Simulation summary

We ran DFT (r2SCAN) on In4PSb3 [Pmm2] and found that its a-axis lattice constant is 4.517 Å, its lattice constant b is 9.056 Å, its unit cell dimension c is 6.383 Å, its calculated density is 5.441 g/cc and its mean nearest-neighbour (NN) spacing is 2.705 Å.
When Ge3Si [R3m] is calculated with DFT-PBE, the a-axis lattice constant is 4.015 Å, the unit cell dimension c is 19.67 Å, the calculated density is 4.461 g/cc and the mean nearest-neighbour (NN) spacing is 2.442 Å.
When Gd6Hg4PdRh12 [Im-3m, No. 229] is calculated with PBE+U, the largest on-site spin moment is 6.930 μ_B.
When AuLi [P63/mmc, No. 194] is calculated with PET-OMAD-S (machine-learned potential), the mean atomic volume is 18.0 A^3/atom.
When BrCs2GeI5 [I4mm, No. 107] is calculated with DFT-PBEsol, the calculated density is 4.913 g/cc, the mean nearest-neighbour (NN) spacing is 2.971 Å, the a-axis lattice constant is 7.883 Å, the unit cell dimension c is 11.46 Å and the average nearest-neighbor distance at the 6-coordinate Ge site is 2.722 Å.
When Nb2O10TaV [Amm2, No. 38] is calculated with DFT-PBE, the ΔHf is -2.56 eV/atom.
We ran PET-OMat-S (machine-learned potential) on BiO6Sr2Ta [Pmm2, No. 25] (under 6 GPa pressure) and found that its mean atomic volume is 16.0 A^3/atom.
When Hf2ZrNbO8 [P-4m2] (+1% biaxial strain in the (110) plane, other dimensions held) is calculated with DFT-PBEsol, the mean nearest-neighbour (NN) spacing is 2.058 Å, the shortest bond length from O to its first coordination sphere is 2.041 Å and the largest O–ligand distance in the first coordination shell is 2.628 Å.
We ran CHGNet 0.3.0 (machine-learned potential) on monoclinic NiO4W and found that its mean atomic volume is 11.2 A^3/atom. In the lab, it shows a volume of 10.65 Å³/atom (diffraction).
We ran DFT-PBEsol on ScY [P-6m2, No. 187] (under biaxial strain of +1.2% in the (0001) plane) and found that its out-of-plane strain ε⊥ for the (0001) orientation is -0.668 %.
We ran DFT-PBE on NiPtSi2 [Pmn21, No. 31] (under +3.38% shear between [010] and [100]) and found that its mean nearest-neighbour (NN) spacing is 2.360 Å, its shortest bond length from Pt to its first coordination sphere is 2.363 Å and its largest Pt–ligand distance in the first coordination shell is 2.839 Å.
When ScInO3 [R32] (+3% biaxial strain in the (0001) plane) is calculated with hybrid DFT (HSE06), the computed electronic band gap is 4.07 eV.
We ran GFN1-xTB (tight binding) on CaF2-type CoSi2 (uniaxial strain ∥ [111]: +2%) and found that its strain-induced change in total energy is 2.353 meV/atom and its axial stress under uniaxial loading (tensile positive) is 2.638 GPa.
When ordered Cs0.5Li0.5Te [P63/mmc, No. 194] (under 1.5 GPa pressure) is calculated with DFT (r2SCAN), the mean atomic volume is 37.5 A^3/atom.
When AlBLa3 [Pm-3m, No. 221] is calculated with PET-OMat-S (machine-learned potential), the mean atomic volume is 29.5 A^3/atom.
We ran PET-OMat-S (machine-learned potential) on ordered AlP0.375As0.625 [Amm2, No. 38] and found that its θD from the mean sound velocity is 426.4 K.
When InN3Sc2 [P-3m1, No. 164] (under biaxial strain of +1% in the (0001) plane) is calculated with r2SCAN+D3(BJ), the mean atomic volume is 11.8 A^3/atom.
When Al4GeO8 [C2/m, No. 12] is calculated with MACE-MPA-0 (machine-learned potential), the Voigt–Reuss–Hill shear modulus is 95.34 GPa, the aggregate Young's modulus Y (VRH) is 240.8 GPa, the VRH Poisson's ratio is 0.263, the polycrystalline longitudinal sound velocity is 8.762 km/s, the speed of sound (shear waves, polycrystal) is 4.969 km/s and the θD from the mean sound velocity is 758.3 K.
When SSeTe2Zn4 [R3m, No. 160] is calculated with DFT-PBEsol, the ΔHf is -0.52 eV/atom.
We ran HSE06@PBE on Br2HMgNa [Pmmm, No. 47] and found that its computed lowest direct bandgap is 5.053 eV.
When AlFe3O6 [R3, No. 146] (uniaxial strain ∥ [0001]: -1.6%) is calculated with SevenNet-l3i5 (machine-learned potential), the strain-induced change in total energy is 1.830 meV/atom and the axial stress under uniaxial loading (tensile positive) is -3.565 GPa.
We ran PET-OMat-S (machine-learned potential) on MoNbW2 [Pmmm, No. 47] (under biaxial strain of -0.5% in the (001) plane) and found that its mean atomic volume is 16.4 A^3/atom.
When ordered Si0.1875Ge0.8125 [P3m1, No. 156] is calculated with r2SCAN+SOC, the computed lowest direct bandgap is 0.239 eV.
We ran DFT (LDA) on SiGe [P-3m1] (-4.5% uniaxial strain along [0001]) (remark: without LO-TO splitting) and found that its top zone-centre optical mode is 516 cm-1. When Si0.5Ge0.5 (diamond-type random alloy, Fd-3m) is measured, the highest zone-centre phonon is 490 cm⁻¹ (film, 300 K, Raman scattering).
When KLaO6Ti2 [P4/mmm, No. 123] (under +3.6% shear between [100] and [001]) is calculated with DFT-PBEsol, the mean nearest-neighbour (NN) spacing is 2.082 Å, the shortest bond length from La to its first coordination sphere is 2.617 Å and the largest La–ligand distance in the first coordination shell is 2.748 Å.
When an isolated sheet of ordered W0.5Mo0.5O3 (uniaxially strained in-plane by -2%, normal to a shortest lattice vector) is calculated with HSE06@PBE (remark: doubtful), the VBM depth below vacuum is 9.77 eV.
We ran GFN1-xTB (tight binding) on ordered Ge0.875Si0.125C [P3m1, No. 156] (under biaxial strain of -1.6% in the (0001) plane) and found that its density of states within about 0.4 eV of the Fermi energy is 0.199 states/eV per atom, its strain-induced change in total energy is 6.552 meV/atom and its mean in-plane normal stress in the tension-positive convention is -5.139 GPa.
When rock salt SrTe is calculated with DFT-PBEsol, the static relative permittivity is 11.5.
When antifluorite Mg2Si is calculated with DFT (r2SCAN), the bulk modulus B0 is 59 GPa. Experimentally, it has a bulk modulus of 55 GPa.
We ran DFT (LDA) on AgCZr2 [P63/mmc, No. 194] (under biaxial strain of -0.5% in the (0001) plane) and found that its density of states within about 0.2 eV of the Fermi energy is 0.783 states/eV per atom.
When ordered AlP0.5As0.5 [R3m, No. 160] is calculated with GLLB-SC, the computed lowest direct bandgap is 3.272 eV.
We ran MACE-MPA-0+D3(BJ) (machine-learned potential) on Al6N8SiZn [Pm, No. 6] and found that its ΔHf is -1.36 eV/atom.